Calculated properties

compound	symmetry	system	theory	remark	result	observed
TaS2	R-3m	-2.4% uniaxial strain along [1-100], other dimensions held	DFT-LDA	without LO-TO splitting	ω_max(Γ) 389 cm^-1	unstrained TaS2 (2H, P63/mmc): highest zone-centre phonon = 400 cm⁻¹ (Raman spectroscopy)
Rb4ZnSb2	No. 166	-	r2SCAN meta-GGA	-	electron band mass 0.26 m0	-